Computed values

Formula, Space group, Case, Theory, Remark, Calculated band gap [eV], observed
orthorhombic As1 Rh1 Zr1, "Pnma, #62", -, HSE06, doubtful, 0.22, -
rhombohedral Bi2 S2 Te1, "R3̄m, #166", -, OFR2, -, 1.35, -
tetragonal Bi1 La2 Sb1 Sc2, "I4mm, #107", -, PBEsol, -, 0.00, -
tetragonal Hf3 Mo1 Ru2(110), "P4/mmm, #123", 11.4 Å thick film, HISS, -, 0.00, -
Cr3 N2, -, "(0001) thin film, t ≈ 7 Å, outermost N atoms replaced with P", PBEsol+DMFT, -, 0.00, -
Ag7Cu, Cmmm, "(100) surface, 7.8 Å film", HSE06, -, 0.00, -
hexagonal Co1 Ge1 Sc1(101̄0), "P6̄2m, #189", 16.5 Å thick film, r²SCAN, -, 0.00, -
orthorhombic Ag3 Al3 Mo1 Ti1, "Pmmm, #47", -, HSE06, -, 0.00, -
hexagonal Al3 Au1 Sc2, "P6₃/mmc, #194", -, HSE06, -, 0.00, -
CsCrSe2, R-3m, "(11-20) surface, 7.7 Å film", HSE06, -, 1.13, -
tetragonal Mg2 Ti1 Zr1(110), "P4mm, #99", 4.2 Å thick film, HSE06, -, 0.00, -
AgGaOS, P21/c, -, r²SCAN, -, 1.15, -
trigonal La1 Lu1 O3(112̄0), "P3m1, #156", 7.5 Å thick film, r²SCAN, -, 3.25, "La1 Lu1 O3 (Pnma): optical gap = 5.6 eV (at an unstated temperature, on a single crystal)"
tetragonal Al2 Co1 Ni2(001), "I4/mmm, #139", 21.5 Å thick film, HSE06, -, 0.00, -
triclinic I2 Se2 Zr1, "P1̄, #2", -, LDA, -, 0.98, -
Ti1 V2, -, "(110) thin film, t ≈ 9 Å, outermost Ti atoms replaced with Zr", MS-PBEl, -, 0.00, -